In the lab, TeO2 (P41212) shows a volume of 14.70 Å³/atom (diffraction). Within r²SCAN+rVV10, tellurium(IV) oxide [I41/a, no. 88] is found to have an average volume per atom of 20.0 Å³ per atom. Within r²SCAN+rVV10, scheelite-type KTcO4 [I41/a] is found to have a total magnetic moment per atom of 0.00 μ_B/atom. NaLi3Mg4Sb4O16 [I-42d, no. 122] was studied in r2SCAN meta-GGA, where its formation enthalpy equals -2.16 eV per atom. Within derived from HSE06, and from the study of doping limits (r²SCAN, against HSE06's band edges), Li2AgMg2In3S8 [P-4, no. 81] is found to have an energy difference between the n-type and p-type doping limits of 1.14 eV. Within r2SCAN meta-GGA, K7LaRhTa7O24 [R3m, no. 160] is found to have a shear modulus μ of 117 GPa and an E-modulus of 291 GPa. Li3MgTaO5 [P-1, no. 2] was studied in r2SCAN meta-GGA, where its ρ_calc equals 5.43 g/cm3, its E_hull (compound itself excluded from the hull) equals 20 meV/atom and its cohesive energy per atom equals 5.60 eV per atom. Within r2SCAN meta-GGA, the (211) face of Mo3Zn [Pm-3n, no. 223] is found to have an E_vac − E_F of 4.21 eV. CaMg15Ge16AsN31 [P1] (no spin) was studied in r2SCAN meta-GGA, where its average volume per atom equals 12.1 Å³ per atom.